DFT results

Compound & Space group & System & Functional & Remark & Result & experiment \\
\hline
Nb2Mn3Ge & R-3m & neutral Ge vacancy, 24-atom cell & GGA-PBEsol & - & near-Fermi-level density of states (DOS, window half-width ≈ 0.4 eV) 1.155 states/eV per atom; spin polarization around the Fermi energy 28.21 %; largest local magnetic moment (spin contribution) 1.189 Bohr magnetons & - \\
NbMoS4 & Cm & sheet, 1 layer & DFT-LDA & - & near-Fermi-level density of states (DOS, window half-width ≈ 0.2 eV) 0.561 states/eV per atom & - \\
cubic AuGaZr & F-43m, No. 216 & (1 1 0)-oriented surface, 8.8-Å-thick slab & r2SCAN meta-GGA & - & electron work function 3.94 eV & - \\
monoclinic Cd4Pt2Y3 & C2/m, No. 12 & - & PET-OMAD-S (machine-learned potential) & - & formation energy per atom -0.67 eV atom⁻¹ & - \\
Hf2ZrCrN4 & Pmmm & - & PET-OMat-S (machine-learned potential) & - & formation energy per atom -1.44 eV atom⁻¹ & - \\
tetragonal Cl3MnRb & P4/mbm, No. 127 & - & PBEsol+SOC & not the ground state & total magnetic moment per atom 1.00 μ_B/atom & - \\
Cu2LaSbSn & - & (110)-oriented slab, thickness ≈ 9 Å, indexed as {100} in the underlying tetragonal cell, Ag substituted for the outermost Cu & HSE06 hybrid DFT & - & electron work function 3.93 eV & - \\
Ir4Al3Sn3 & P2/m & - & PET-OMat-S (machine-learned potential) & - & Voigt–Reuss–Hill shear modulus 55.47 GPa; VRH Young's modulus 148.1 GPa; highest Γ-point phonon frequency of the simulation cell 294.0 1/cm; Poisson's ratio (Voigt–Reuss–Hill average) 0.335; polycrystalline longitudinal sound velocity 4.484 km/s; speed of sound (shear waves, polycrystal) 2.232 km/s & - \\
NiTa2O6 & P42/mnm & - & vdW-DF2 & - & largest local magnetic moment (spin contribution) 1.581 Bohr magnetons & ordered moment = 1.6 μB (for Ni, 1.5 K, neutron powder diffraction) \\
At2Sn & - & point defect Ag_Sn in a sheet, sublattice concentration 1/12 & r2SCAN meta-GGA & - & electron work function 5.59 eV & - \\
tetragonal In2IrO6 & P4_2/mnm, No. 136 & - & r2SCAN meta-GGA & - & formation energy per atom -1.28 eV atom⁻¹ & - \\
orthorhombic AuCdRbS2 & Pcca, No. 54 & point defect Au_Cd^0, 40-atom simulation cell, with respect to the elemental phases & r2SCAN+D3(BJ) & - & formation energy E_f 2.20 eV & - \\
tetragonal Al4InPSb4 & I-4, No. 82 & - & GGA-PBEsol & - & calculated widest band gap in the vicinity of the Fermi level 1.161 eV; calculated HOMO-LUMO energy gap ΔEHL 1.161 eV & - \\
hexagonal PoSc & P6_3/mmc, No. 194 & (11-20)-oriented surface, 4.0-Å-thick slab & GGA-PBEsol & - & γ_surf 0.53 J m-2 & - \\
IrRh3 & Pm-3m & (111) surface, 4.4 Å film & GGA-PBEsol & - & electron work function 5.40 eV & - \\
cubic InPd3 & Pm-3m, No. 221 & point defect Ta_In, sublattice concentration 1/8 & GGA-PBEsol & - & near-Fermi-level density of states (DOS, window half-width ≈ 0.4 eV) 0.648 states/eV per atom & - \\
InCrO3 & Pnma & (100) surface, 10.7 Å film & optB88-vdW & not the ground state & electron affinity 4.76 eV & - \\
rhombohedral InNb3Ru4 & R-3m, No. 166 & point defect Cu_Ru (next to 1 In, 7 Nb and 6 Ru), sublattice concentration 1/16 & r2SCAN+rVV10+SOC & - & near-Fermi-level density of states (DOS, window half-width ≈ 0.4 eV) 0.698 states/eV per atom & - \\
monoclinic AgGa2La2 & C2/m, No. 12 & point defect La_Ag^0, 30-atom simulation cell, with respect to the elemental phases & HSE06 hybrid DFT & doubtful: it includes the strain energy of another functional's geometry & formation energy E_f 1.03 eV & - \\
trigonal In2N3Sc & P-3m1, No. 164 & (10-10)-oriented surface, 5.6-Å-thick slab & r2SCAN meta-GGA & - & mean nearest-neighbour distance 2.129 Å; film thickness measured between the outermost atomic centers 4.363 Å; min. internuclear distance 2.060 Å & - \\
orthorhombic CdK2O2 & Pbcn, No. 60 & point defect Ca_K, sublattice concentration 1/16 & PET-MAD-S 1.6 (machine-learned potential) & - & substitution energy -2.00 eV & - \\
orthorhombic CuLaO3 & Ama2, No. 40 & (0 1 0)-oriented surface, 19.0-Å-thick slab & r2SCAN meta-GGA & - & electron affinity 4.04 eV & - \\
Mg3Y3RhCuZn & P3 & neutral Y vacancy, 27-atom cell, from the pure elements & optB88-vdW & doubtful: it includes the strain energy of another functional's geometry & formation energy E_f 2.72 eV & - \\
trigonal N3U2 & P-3m1, No. 164 & - & rVV10 & - & total magnetic moment per atom 0.60 μ_B/atom & - \\
orthorhombic Mg2O3Zn & Ama2, No. 40 & (0 1 0)-oriented surface, 4.0-Å-thick slab & MS1 & - & ionization potential 5.63 eV & - \\
CuAu-type CuInS2 & - & point defect Te_In, sublattice concentration 1/8 & GGA-PBEsol & - & total magnetization of the cell 1 Bohr magnetons; largest local magnetic moment (spin contribution) 0.212 Bohr magnetons & - \\
trigonal Pt3S2Se2Te2 & P3m1, No. 156 & point defect N_S (site 2 of 2), sublattice concentration 1/8 & rVV10 & - & near-Fermi-level density of states (DOS, window half-width ≈ 0.4 eV) 0.334 states/eV per atom & - \\
Cs2SnBr4I2 & I4/mmm & - & GGA-PBEsol & - & atomic volume 37.9 A^3/atom & - \\
TiNb & - & (110) film, about 10 Å thick & rev-vdW-DF2 & - & electron work function 4.85 eV & - \\
hexagonal Mg7RuY3 & P6_3/mmc, No. 194 & point defect La_Y, sublattice concentration 1/12 & HSE06 hybrid DFT & - & substitution energy 0.06 eV & - \\
rhombohedral Fe6V7 & R-3m, No. 166 & (10-11)-oriented surface, 4.0-Å-thick slab & PBEsol+SOC & doubtful & electron work function 4.33 eV & - \\
hexagonal HfRu6Zn & P-6m2, No. 187 & - & GGA-PBEsol & - & formation energy per atom 0.05 eV atom⁻¹ & - \\